Simulation summary

compound, space group, case, observed, method, remark, result
GaSiS, R-3m, -, -, HSE06, -, theoretical minimum direct band gap 1.85 eV
Ga₁₇O₂₁N₃, Cm, -, -, r2SCAN+rVV10, -, crystal density 6.18 g/cc; energy above the convex hull of competing phases 42 meV atom⁻¹; cohesive energy 4.96 eV/atom
PdInSe2, R-3m, -, -, r2SCAN, -, crystal density 7.54 g/cc; energy above the convex hull of competing phases 153 meV atom⁻¹; cohesive energy 3.31 eV/atom; density of states at the Fermi level 0.52 per eV per atom
PtRuP₈F₂₄, C2, -, -, HSE06+D3, -, theoretical Eg 3.08 eV
Ca3Gd10Zr3S24, P2/m, -, -, r2SCAN, the magnetic order is undecided, magnetic moment 0.00 μB per atom
Tl2Si2O7, C2/m, -, -, HSE06, -, theoretical minimum direct band gap 3.26 eV; theoretical Eg (with SOC) 2.65 eV
BiAlTeO₆, P312, -, -, "derived from HSE06, and from the study of self-trapping (r2SCAN, with the carrier's self-interaction removed), with any spin-orbit correction", -, "theoretical energy gap, corrected for any spin-orbit coupling, minus the depth of the self-trapped electron state below the CBM 1.03 eV"
AlGe14As, R3m, -, -, r2SCAN, -, magnetic moment 0.00 μB per atom
Ti₂Ga₅Ge (titanium gallium germanide), P-4m2, -, -, r2SCAN, -, crystal density 6.95 g/cc; energy above the convex hull of competing phases 20 meV atom⁻¹; cohesive energy 3.80 eV/atom; density of states at the Fermi level 0.22 per eV per atom
NiIrGe2, P21/m, "(10-2) surface, no spin", -, r2SCAN+rVV10, -, surface energy per unit area 1.92 J m-2
Nd-Rh-Al compound Nd₂Rh₂Al, Immm, -, -, r2SCAN, -, formation energy per atom -0.83 eV/atom
CuH₂S₄, C2/m, (201)-oriented surface, -, r2SCAN+rVV10, -, surface energy per unit area 0.24 J m-2
La₅Al₃Ti₃O₁₈ (lanthanum aluminum titanium oxide), P-1, element: Cu, -, the filling of voids (a learned potential's choice of filling), -, number of Cu atoms inserted per formula unit 0.5
Mn₂IrB₂ (manganese iridium boride), Cmmm, element: Ir, -, r2SCAN, -, "surface energy of the most stable facet and termination 2.12 J m-2; Φ (lowest-energy face, lowest-energy termination) 4.85 eV; exposed Ir fraction on the most stable surface (top view) 19 %"
AlTi₂TaN₄ (aluminum titanium tantalum nitride), P6₃/mmc, -, -, PBEsol, -, B0 300 GPa
ScZrCu₂As₃ (scandium zirconium copper arsenide), P6₃mc, -, -, r2SCAN, -, modulus of rigidity (G) 46 GPa; Young's modulus 121 GPa
RaHf₃V₈O₂₄ (radium hafnium vanadium oxide), P-1, -, -, HSE06, the magnetic order is undecided, highest magnetic moment on any atom 0.71 μB; μ_0M_s 0.13 T; energy of the lowest non-ferromagnetic order relative to the ferromagnetic state 0.0 meV per magnetic atom
Sr₃BSbN₂, Pm-3m, (110)-oriented surface, -, r2SCAN+rVV10, -, surface energy per unit area 1.03 J m-2
K₂MgAuAs (potassium magnesium gold arsenide), P6₃/mmc, -, -, r2SCAN, -, formation energy per atom -0.53 eV/atom
Ta3W2PdSb, I4/mmm, -, -, r2SCAN, -, volume 18.8 Å3/atom
Fe-Pt compound FePt, I4₁/amd, (112)-oriented surface, -, r2SCAN, -, surface energy per unit area 1.81 J m-2
Rb₁₀K₉In(N₃)₂₀, P1, -, -, r2SCAN+rVV10, -, B0 25 GPa
CsSc₆Se₈ (cesium scandium selenide), P2/m, -, -, r2SCAN, -, "surface energy of the most stable facet and termination 0.18 J m-2; Φ (lowest-energy face, lowest-energy termination) 0.90 eV"
YScN2, R-3m, -, -, r2SCAN+rVV10, -, crystal density 5.20 g/cc; energy above the convex hull of competing phases 58 meV atom⁻¹; cohesive energy 6.63 eV/atom
HgCd(OH)2F2, P21, -, -, HSE06+D3, -, magnetic moment 0.00 μB per atom
Zn6O5F2, I-4m2, -, -, HISS, -, theoretical Eg (HISS) 3.74 eV; theoretical Eg^dir − Eg (HISS) 0.00 eV
HgIn2Se4, Fd-3m, -, "HgIn2Se4 (I-4): band gap = 1.45 eV; HgIn2Se4 (defect chalcopyrite, I-4): density = 6.3 g/cm³", r2SCANh, -, theoretical minimum direct band gap 0.71 eV; crystal density 6.64 g/cc; energy above the convex hull of competing phases 24 meV atom⁻¹
Zr₂NiSi₄Te₂, I4/mmm, -, -, r2SCAN, -, B0 44 GPa
Na₅Al₃₂Ge₄ (sodium aluminum germanide), P-4m2, -, -, r2SCAN+rVV10, -, volume 17.8 Å3/atom
La-Pd compound La₃Pd₂, R-3, -, -, r2SCAN, -, crystal density 7.42 g/cc; energy above the convex hull of competing phases 23 meV atom⁻¹; cohesive energy 4.67 eV/atom; density of states at the Fermi level 1.03 per eV per atom
CaBi2O6, I4/m, -, -, HSE06, -, theoretical Eg 1.89 eV
KSr3SbO6, R-3c, -, -, r2SCAN, -, formation energy per atom -2.50 eV/atom